Q: What does HSE06 give for monoclinic Zn$_4$Au$_3$PdSr$_4$ [Pm]?
A: The mean atomic volume is 24 Å3/atom.

Task: estimate the PBEsol result for the (110) surface of Sc3RuPt2 [P4/mmm] (7.0 Å film).
Answer: surface energy γ 1.7 J/m²

Task: estimate the HSE06 result for cubic ThCs$_2$Cl$_6$ [Fm$\bar{3}$m].
Answer: calculated direct band gap 6.618 eV

Task: estimate the r2SCAN result for tetragonal Zn$_2$NiSc$_3$ [P4/mmm].
Answer: unit cell dimension a 3.251 Å, lattice constant c 9.911 Å, crystal density 5.142 g/cm³, average nearest-neighbor distance 2.809 Å and shortest interatomic distance 2.757 Å

Q: What does r²SCAN+SOC give for silver on the gold site in monoclinic AuNiY [P2$_1$/c] (1 of 8 replaced) (remark: doubtful: it includes the strain energy of another functional's geometry)?
A: The substitution energy is 0.9 eV.

Task: estimate the r2SCAN result for triclinic Pd$_2$Ir$_{19}$Hf$_{14}$Sc$_{14}$ [P$\bar{1}$] (mid pair).
Answer: shortest Pd–Pd distance 4.396 Å

Task: estimate the r2SCAN result for tetragonal Ba$_2$As [I4/mmm].
Answer: unit cell dimension a 5.030 Å and lattice constant c 18.02 Å
Measurements on it find a = 5.13, c = 17.36 Å (diffraction).

Q: What does MS-B86bl give for cadmium on the aluminum site in monoclinic AlNiLa [P2$_1$/c] (1 of 8 replaced)?
A: The DOS within ~0.4 eV of E$_F$ is 0.606 states/eV per atom.

Q: What does HSE06 give for tellurium on the selenium site in a sheet of Mg$_2$SeI$_2$ (1 of 7 replaced)?
A: The EA is 3.3 eV.

Task: estimate the PBEsol result for trigonal V$_2$BaF$_6$ [P$\bar{3}$1m] (remark: not the ground state).
Answer: mean atomic volume 16 Å3/atom

Q: What does PBEsol give for DyRu2Si2 [Fmmm]?
A: The mean atomic volume is 16 Å3/atom.
When DyRu2Si2 (I4/mmm) is measured, the volume is 16.04 Å³/atom (diffraction).

Q: What does N12 give for Ba2Au6ZnGa [R-3m]?
A: The DOS within ~0.2 eV of E$_F$ is 0.418 states/eV per atom.

Q: What does PBEsol give for a (010) film of Ti2Al (about 9 Å thick, with Cd for the outermost Al)?
A: The DOS within ~0.2 eV of E$_F$ is 1.193 states/eV per atom, the electron spin polarization in an energy window around E$_F$ is 1.30 % and the highest spin moment of any atom is 0.252 μ_B.

Task: estimate the r2SCAN result for a neutral missing copper atom (site 1 of 2) in hexagonal GaCu$_6$Au [P$\bar{6}$m2] (supercell size: 24 atoms, reference: pure elements).
Answer: ΔE$_f$ 0.9 eV

Q: What does HISS give for monoclinic Bi$_2$Te$_2$Se [P2$_1$/m]?
A: The calculated direct band gap is 1.037 eV.
In experiments on Bi2Te2Se (R-3m), the band gap is 0.3 eV (n-type).

Q: What does HISS give for magnesium on the aluminum site in orthorhombic AlAgSSe [I2$_1$2$_1$2$_1$] (1 of 8 replaced) (remark: doubtful)?
A: The total spin moment m$_s$ of the cell is 1 μ_B.